Calculated properties

r²SCAN+D4 gives orthorhombic SiS2 in Ibam (+0.8% biaxial strain in the (001) plane) an atomic volume of 25.0 Å³/atom. Experimentally, unstrained SiS2 (Ibam) has a volume of 24.96 Å³/atom (diffraction).
PET-OMAD-S (machine-learned potential) gives In₇P₂As₅ in R3m, #160 an atomic volume of 27.4 Å³/atom.
DFT-PBEsol gives cubic BaTiO3 in Pm-3m (at 4 GPa) an atomic volume of 12.3 Å³/atom. As measured, BaTiO3 (Pm-3m) at ambient pressure has a volume of 12.86 Å³/atom (diffraction).
DFT-PBEsol gives FeZn₃C₄ in Immm, #71 (pressure: 4 GPa) an atomic volume of 9.6 Å³/atom.
SevenNet-0 (machine-learned potential) gives ScInGa₂O₆ in P3m1, #156 (pressure: 6 GPa) an atomic volume of 11.6 Å³/atom.
DFT-PBEsol gives InBiS2 in P-6m2 an atomic volume of 27.7 Å³/atom.
DFT-PBEsol gives TiMoN₂ in Cc, #9 (biaxially strained by -1.5% in the (100) plane) an atomic volume of 9.5 Å³/atom.
revPBE predicts that LaAuAl₃ in I4mm, #107 has an atomic volume of 21.5 Å³/atom.